A F substitutional on O in double perovskite Ba2MgUO6 (sublattice concentration 1/18) was studied in HSE (remark: doubtful), where its theoretical largest spacing between adjacent energy levels near the Fermi level equals 1.570 eV.
Neutral interstitial C in Ca2 Ga4 Pt3 Rh1 in P-4m2, tetragonal (simulation box of 30 atoms) was studied in HSE, where its average DOS within approximately ±0.4 eV of the Fermi level equals 0.359 states/eV per atom.
Within r2SCAN+SOC, a Br substitutional on Te in Te1 Zr7 in Fm-3m, cubic (sublattice concentration 1/4) is found to have an average DOS within approximately ±0.4 eV of the Fermi level of 1.153 states/eV per atom.
Within LDA, the Ni2 Pu2 Sn1 (100) surface in P4/mbm, tetragonal (10.5 Å slab) (remark: not the ground state) is found to have a total magnetic moment per atom of 2.06 Bohr magnetons per atom.
Within PBE0-1/3, S substituting for Te (site 4 of 5) in Sn3Ge4Se2Te5 in Cm (20% S) (remark: doubtful) is found to have a theoretical largest spacing between adjacent energy levels near the Fermi level of 0.931 eV and a theoretical E_gap (HOMO-LUMO) of 0.931 eV.
Au3 Mg8 Sn2 in Cmmm, orthorhombic was studied in r2SCAN+D3(BJ) (remark: doubtful: it includes the strain energy of another functional's geometry), where its E_form equals -0.36 eV/atom.
A neutral Sc vacancy (next to 1 In, 7 Pd and 6 Sc) in In1 Pd5 Sc6 in C2/m, monoclinic (24-atom host supercell, chemical potentials taken from the elemental phases) was studied in GGA-PBEsol, where its defect formation energy equals 1.69 eV.
Within r²SCAN, Pd substituting for Ag in Zr3Ag in Pm-3n (12.5% Pd) is found to have an a of 5.539 Å, an average nearest-neighbor distance at the 12-coordinate dopant site of 3.068 Å and an atomic volume change ΔΩ/Ω0 of -0.431 %.
As measured, bulk PbS0.5Se0.5 (alloy, Fm-3m) has a band gap of 0.33 eV (300 K). the Pb2 S1 Se1 (001) surface in P4/nmm, tetragonal (12.3 Å slab) was studied in HSE03, where its theoretical Eg^dir equals 1.441 eV.
Within GGA-PBEsol, V4 W1 in R-3m, rhombohedral is found to have a compression modulus of 219 GPa.
ScTi2Ru3 in P4/mmm was studied in GGA-PBEsol, where its E_form equals -0.70 eV/atom.
Within LDA, the Mg2 Se1 Te1 (110) surface in P4/mmm, tetragonal (11.4 Å slab) is found to have an EA of 4.41 eV.
A Ba substitutional on K (site 2 of 2) in Cl6 K2 Sn1 Sr1 in R3, rhombohedral (sublattice concentration 1/6) was studied in DD-RSH-CAM (remark: doubtful), where its theoretical largest spacing between adjacent energy levels near the Fermi level equals 3.386 eV.
Pt1 Si2 Ti1 in Pmn21, orthorhombic was studied in GGA-PBEsol, where its average DOS within approximately ±0.2 eV of the Fermi level equals 0.426 states/eV per atom.
Ge1 O8 Si1 Ta1 Y1 in I-4m2, tetragonal was studied in r²SCAN, where its hole effective mass (harmonic mean over directions) equals 2.549 mₑ.
Within GGA-PBEsol, a (11-20)-cut slab of Cu4 P2 Sc1 (ca. 8 Å thick, in the ordered crystal's own setting, outermost Cu sites occupied by Co) is found to have an average distance from each atom to its closest neighbor of 2.315 Å, an out-of-plane distance between the outermost atoms of 5.923 Å and a nearest-neighbour distance from a substitution site to the rest of the slab of 2.232 Å.